Computed values

Q: What does DFT-r2SCAN give for PbCd5S3Se3 [Cm]?
A: The cell parameter a is 15.57 Å, the unit-cell parameter b is 4.310 Å, the lattice parameter c is 10.39 Å, the crystal density is 5.360 g/cc, the mean nearest-neighbour distance is 2.593 Å and the angle β between the conventional lattice vectors a and c is 101.6 degrees.

Q: What does DFT (LDA) give for 2H-molybdenum ditelluride [P63/mmc] (ε_biax = +4.5% in the (0001) plane, all other strains zero) (remark: without LO-TO splitting)?
A: The highest phonon wavenumber at q = 0 (without LO–TO splitting) is 280 cm^-1.
Experiment gives unstrained MoTe2 (P63/mmc) a highest zone-centre phonon of 290 cm⁻¹ (micro-Raman).

Q: What does PW91 give for Mg3P2 [P-3m1]?
A: The ΔEf is -0.7 eV atom⁻¹.
When Mg3P2 (cubic, Ia-3) is measured, the formation enthalpy is -466 kJ/mol.

Task: estimate the DFT-PBEsol result for HgTe (mercuric telluride) [P3221].
Answer: frequency of the lowest Γ-point optical mode (negative values denote imaginary frequencies) 22.01 cm^-1

Q: What does EAM (force field) give for Pd2Cu3 [P4/mmm]?
A: The average volume per atom is 13 Å³/atom.

Task: estimate the DFT-PBE result for PtCo3GeSi3 [R3] (under 7.5 GPa pressure).
Answer: density of states N(E) averaged over approximately EF ± 0.2 eV 0.435 states/eV per atom

Q: What does DFT-PBEsol give for MnFe2Al [I4/mmm]?
A: The net magnetization is 0.0 μB/atom.
In experiments on MnFe2Al (L21), the saturation moment per atom is 0.395 μB (spontaneous magnetisation at 4.2 or 5 K).

Task: estimate the vdW-DF2 result for K3CrF7 [P4/mbm] (FM state).
Answer: computed energy gap 0.2 eV

Task: estimate the DFT (LDA) result for Ta2W2CN3 [P4/mmm] (under 8 GPa pressure).
Answer: density of states N(E) averaged over approximately EF ± 0.2 eV 0.533 states/eV per atom

Task: estimate the DFT-r2SCAN result for Al3P2As [I-4m2].
Answer: polycrystalline shear modulus in the Voigt-Reuss-Hill approximation 49.81 GPa, Young's modulus (Voigt–Reuss–Hill average) 125.3 GPa, C11 162.5 GPa, C12 32.88 GPa and C13 63.50 GPa

Q: What does DFT-HSE06 give for Pb2SbF [P4/mmm]?
A: The computed energy gap is 0.0 eV.

Q: What does DFT-PBE give for β-titanium?
A: The density of states N(E) averaged over approximately EF ± 0.2 eV is 2.317 states/eV per atom and the average band velocity magnitude at EF is 2.932 10⁵ m/s.

Q: What does DFT-PBE give for Pt3Zn3Sn2 [Pm] (uniaxial [010] strain of -0.8%)?
A: The cell parameter a is 5.629 Å, the unit-cell parameter b is 3.987 Å, the lattice parameter c is 7.176 Å, the crystal density is 11.16 g/cc, the mean nearest-neighbour distance is 2.593 Å and the shortest Sn nearest-neighbour distance is 2.624 Å.

Task: estimate the DFT-PBE result for AlInMnNi [P4/mmm].
Answer: cell parameter a 2.925 Å, lattice parameter c 13.65 Å, crystal density 7.261 g/cc, mean nearest-neighbour distance 2.624 Å, shortest Mn nearest-neighbour distance 2.627 Å and distance from Mn to its farthest first-shell neighbor 3.056 Å

Task: estimate the MACE-MPA-0 (machine-learned potential) result for CuO (copper(II) oxide) [P4/nmm] (remark: doubtful: it includes the strain energy of another functional's geometry).
Answer: ΔEf -0.5 eV atom⁻¹
Measurements on CuO (C2/c) find a formation enthalpy of -157 kJ/mol, or -0.814 eV/atom (298 K).

Q: What does LAK give for ZrMoC2 [R-3m]?
A: The density of states N(E) averaged over approximately EF ± 0.2 eV is 0.297 states/eV per atom and the average band velocity magnitude at EF is 5.346 10⁵ m/s.